Q: What does DFT (LDA) give for Al2Cu2SeS3 (space group C2)?
A: The cell volume per atom is 18.4 Å³ per atom.

Q: What does DFT-PBEsol give for the indium gallium aluminum arsenide In3Ga2Al2As7 (space group R3m)?
A: The cell volume per atom is 25.0 Å³ per atom.

Task: estimate the Stillinger-Weber (force field) result for the cadmium mercury sulfide CdHgS2 (space group I-42d) (under biaxial strain of +0.5% in the (100) plane).
Answer: cell volume per atom 25.1 Å³ per atom

Q: What does DFT (r2SCAN) give for elpasolite cesium silver indium chloride?
A: The cell volume per atom is 29.1 Å³ per atom.
In the lab, it shows a volume of 28.68 Å³/atom (213 K, diffraction).

Q: What does hybrid DFT (HSE06) give for AlTlBi2 intermetallic (space group I-42d)?
A: The cell volume per atom is 36.1 Å³ per atom.

Q: What does DFT (LDA) give for the lanthanum silver copper silicide La2AgCuSi2 (space group P-6m2)?
A: The cell volume per atom is 21.2 Å³ per atom.

Task: estimate the AM05 result for TiNbGa2 intermetallic (space group P4/mmm).
Answer: cell volume per atom 15.5 Å³ per atom

Task: estimate the DFT (r2SCAN) result for TiZnGa2 (space group C2/m).
Answer: cell volume per atom 14.8 Å³ per atom

Q: What does DFT (r2SCAN) give for Be2Si2P3Sb (space group C2)?
A: The cell volume per atom is 18.4 Å³ per atom.

Task: estimate the DFT (LDA) result for CaAu2Si2 (space group I4/mmm).
Answer: cell volume per atom 18.2 Å³ per atom
When CaAu2Si2 (I4/mmm) is measured, the volume is 18.70 Å³/atom (diffraction).

Task: estimate the DFT-PBEsol result for V3W5 intermetallic (space group Im-3m).
Answer: cell volume per atom 14.6 Å³ per atom

Task: estimate the PBEsol+D3(BJ)-ATM result for GaAlBP3 (space group Imm2).
Answer: cell volume per atom 16.8 Å³ per atom

Task: estimate the DFT (r2SCAN) result for the scandium gallium nitride ScGa2N3 (space group Imm2).
Answer: cell volume per atom 12.4 Å³ per atom

Task: estimate the DFT (r2SCAN) result for the tantalum vanadium carbide Ta2VC (space group P63/mmc).
Answer: cell volume per atom 14.1 Å³ per atom

Q: What does DFT (r2SCAN) give for TaCu intermetallic (space group P4/mmm)?
A: The cell volume per atom is 14.8 Å³ per atom.

Q: What does DFT (r2SCAN) give for In5As3SO2 (space group Pmm2) (uniaxial [100] strain of +0.8%)?
A: The cell volume per atom is 26.4 Å³ per atom.

Task: estimate the rVV10 result for PtPd2TeS4Se (space group P1).
Answer: cell volume per atom 20.2 Å³ per atom

Q: What does DFT (r2SCAN) give for the lithium barium strontium antimonide Li2BaSrSb2 (space group P-4m2)?
A: The cell volume per atom is 36.3 Å³ per atom.

Task: estimate the DFT-PBEsol result for FeB-type hafnium monosilicide.
Answer: cell volume per atom 16.7 Å³ per atom
When it is measured, the volume is 16.97 Å³/atom (diffraction).

Task: estimate the DFT (r2SCAN) result for the yttrium aluminum silicide YAl2Si2 (space group C2/m).
Answer: cell volume per atom 17.9 Å³ per atom
Measurements on YAl2Si2 (P-3m1) find a volume of 20.06 Å³/atom (diffraction).

Q: What does DFT (r2SCAN) give for Nb5C2N3 (space group P-6m2)?
A: The cell volume per atom is 11.1 Å³ per atom.

Q: What does DFT (r2SCAN) give for the cesium sodium cadmium sulfide CsNaCdS2 (space group I-4m2)?
A: The cell volume per atom is 28.1 Å³ per atom.

Q: What does DFT (LDA) give for Ca2PH (space group P-3m1)?
A: The cell volume per atom is 22.0 Å³ per atom.

Q: What does r2SCAN+SOC give for CuAlSeTe (space group Cc)?
A: The cell volume per atom is 24.4 Å³ per atom.